Calculated properties

Mo$_{2}$SSe$_{2}$Te (P3m1, #156) (+1% biaxial strain in the (0001) plane) was studied in rev-vdW-DF2, where its theoretical smallest valence-to-conduction band gap at the same k-point equals 0.604 eV.
Within r2SCAN, Co$_{4}$TiZr$_{3}$ (Pmmm, #47) is found to have a unit-cell parameter a of 3.032 Å, a b-axis lattice constant of 4.348 Å, a ρ of 7.660 g/cm^3 and an average nearest-neighbor distance of 2.594 Å.
Within rev-vdW-DF2, Nb2ZrSeTe5 (P3m1) is found to have a ΔH$_{f}$ of -0.62 eV/atom.
Within r2SCAN, AuBa$_{4}$CuSi$_{6}$ (Fmm2, #42) is found to have a θ$_{D}$ from the mean sound velocity of 320.9 K.
Within PET-OMat-S (machine-learned potential), Fe$_{2}$HfSn$_{3}$ (Cmmm, #65) is found to have an isotropic shear modulus μ (Hill approximation) of 40.95 GPa, a Young's modulus (Voigt–Reuss–Hill average) of 101.5 GPa, a Poisson's ratio from the Hill-averaged bulk and shear moduli of 0.239, a speed of sound (longitudinal, polycrystalline) of 3.665 km/s, a polycrystalline shear wave velocity of 2.146 km/s and a θ$_{D}$ from the mean sound velocity of 260.5 K.
Hf2TiV2Se10 (P-3m1) was studied in PBEsol+SOC, where its magnetic moment per atom equals 0.15 Bohr magnetons per atom.
Within SevenNet-l3i5+D3(BJ) (machine-learned potential), Cd4SnSiO8 (P3m1) is found to have an isotropic shear modulus μ (Hill approximation) of 18.80 GPa, a Young's modulus (Voigt–Reuss–Hill average) of 52.84 GPa, a single-crystal elastic constant C11 of 99.93 GPa, a single-crystal elastic constant C12 of 76.99 GPa, a single-crystal elastic constant C13 of 79.68 GPa and a single-crystal elastic constant C33 of 211.5 GPa.
OSiY (R$\bar{3}$m, #166) was studied in SevenNet-0 (machine-learned potential), where its single-crystal elastic constant C44 equals 29.12 GPa, its Poisson's ratio from the Hill-averaged bulk and shear moduli equals 0.351, its speed of sound (longitudinal, polycrystalline) equals 5.641 km/s, its polycrystalline shear wave velocity equals 2.704 km/s and its θ$_{D}$ from the mean sound velocity equals 353.0 K.
GaN$_{4}$SbSi (R3, #146) was studied in rVV10, where its theoretical electronic band gap equals 1.25 eV.
Within r2SCAN, AlInMgSc (Pmmm, #47) is found to have a volume of 20.2 A^3/atom.
When unstrained NbAs (I41md) is measured, the band gap is 0 eV (metallic, no gap). Within HSE06, niobium arsenide (I4$_{1}$md, #109) (-2.25% uniaxial strain along [110]) is found to have a theoretical electronic band gap of 0.00 eV.
Within PBEsol, Ni$_{7}$Rh (Fm$\bar{3}$m, #225) (-2.4% biaxial strain in the (001) plane, other dimensions held) is found to have a N(E) within ~0.2 eV of E$_{F}$ of 1.671 states/eV per atom, a spin polarization near E$_{F}$ of -55.38 %, a maximum atom-resolved spin moment of 0.749 Bohr magnetons, a magnetocrystalline anisotropy energy (positive for an easy axis) of -0.010 meV per atom, a MAE per unit volume (positive for easy-axis anisotropy) of -0.157 MJ/m³ and an orbital moment m$_{orb}$ of the most strongly magnetic element of 0.041 Bohr magnetons.
O$_{9}$Pb$_{2}$SnZr$_{3}$ (Cmmm, #65) was studied in r2SCAN, where its volume equals 14.4 A^3/atom.
Within WC, BiLaO$_{3}$ (C2/m, #12) is found to have a m$_{e}$* of 1.75 m_e.
Within r2SCAN, Ag$_{2}$Pt$_{6}$Zn (Fmmm, #69) (+1.2% biaxial strain in the (001) plane) is found to have a largest Ag–ligand distance in the first coordination shell of 2.847 Å and a strain along the (001) plane normal of -1.632 %.
Within r2SCAN, alpha-zinc pyrovanadate is found to have a hole eff. mass (directional harmonic avg.) of 2.123 m_e.
Within r2SCAN, AuCdF$_{5}$ (P$\bar{1}$, #2) (-0.75% biaxial strain in the (001) plane) is found to have a volume of 16.0 A^3/atom.
Ti2W2CoPt3Si8 (C2/m) was studied in r2SCAN, where its theoretical electronic band gap equals 0.00 eV.
FeGaTi$_{2}$ (F$\bar{4}$3m, #216) (on the lattice of Mn2FeGa) was studied in PBEsol+SOC, where its N(E) within ~0.2 eV of E$_{F}$ equals 1.313 states/eV per atom and its maximum atom-resolved spin moment equals 0.001 Bohr magnetons.
Within OFR2, MgCd2Hg2Te5 (C2/m) (at 2 GPa) is found to have a N(E) within ~0.2 eV of E$_{F}$ of 0.429 states/eV per atom.
CdHgSTe (R3m, #160) was studied in r2SCAN, where its ρ equals 6.427 g/cm^3, its average nearest-neighbor distance equals 2.626 Å, its unit-cell parameter a equals 4.422 Å, its c-axis lattice parameter equals 21.64 Å and its average Cd-site bond length (first coordination sphere) equals 2.530 Å.
Within HSE06, magnesium acetylide (P4$_{2}$/mnm, #136) (+0.8% biaxial strain in the (001) plane) is found to have a strain along the (001) plane normal of -0.555 %.
AlGa$_{2}$O$_{6}$Sc (C2/m, #12) was studied in HSE06+BSE, where its BSE refractive index at 589 nm equals 2.074.
O$_{6}$SnSrZr$_{2}$ (R3, #146) (at 16 GPa) was studied in DD-r²SCANH, where its theoretical electronic band gap equals 4.06 eV.
HfIrSn (F$\bar{4}$3m, #216) was studied in HSE06 (remark: doubtful: it includes the strain energy of another functional's geometry), where its ΔH$_{f}$ equals -0.86 eV/atom.
CaCo$_{5}$ (P6/mmm, #191) (+3.6% shear strain between [11-20] and [1-100]) was studied in MGGAC (remark: doubtful: the cells may be in different spin or electronic states, so their differences needn't come from the stated change), where its N(E) within ~0.2 eV of E$_{F}$ equals 0.590 states/eV per atom, its spin polarization near E$_{F}$ equals -64.54 % and its maximum atom-resolved spin moment equals 1.876 Bohr magnetons.
Ta2V4FeIr (Pm) was studied in r2SCAN, where its volume equals 14.2 A^3/atom.
Within r2SCAN, BaLaO$_{6}$SrTa (Cm, #8) is found to have a m$_{e}$* of 0.90 m_e.
Within GLLB-SC, InAl7As7P (Cm) (remark: doubtful) is found to have a m$_{e}$* of 0.34 m_e.
GaAl3BP5 (R3m) (-0.5% biaxial strain in the (10-10) plane) was studied in r2SCAN, where its c-axis lattice parameter equals 46.06 Å, its ρ equals 2.821 g/cm^3, its average nearest-neighbor distance equals 2.240 Å, its min. B–1NN distance equals 1.966 Å, its largest B–ligand distance in the first coordination shell equals 1.966 Å and its strain along the (10$\bar{1}$0) plane normal equals 0.333 %.
FePdSe4 (P21/c) was studied in PBEsol+DMFT, where its theoretical electronic band gap equals 0.00 eV.
C$_{8}$CoRu$_{3}$Sc$_{4}$ (I$\bar{4}$2m, #121) (at 3 GPa) was studied in PBEsol, where its volume equals 10.9 A^3/atom.